DFT results

Calculations on Zn2GeO4 in Imma, orthorhombic with r2SCAN+U yield a volume of 10.4 Å³ per atom. In the lab, Zn2GeO4 (R-3) shows a volume of 13.41 Å³/atom (diffraction).
Calculations on LiMgFeO3 in Imm2, orthorhombic with r2SCAN+U yield a largest atomic moment of 3.98 μB, a magnetisation of 0.00 T and a lead of parallel spins over the best other order of -99 meV per magnetic atom.
Calculations on SrGaH5 in Pnma with DFT-r2SCAN yield a bulk modulus of 27 GPa.
With r2SCAN+rVV10, we obtain for the (102) face of In2SbAs in I-42d, tetragonal a surface energy of 0.61 J/m².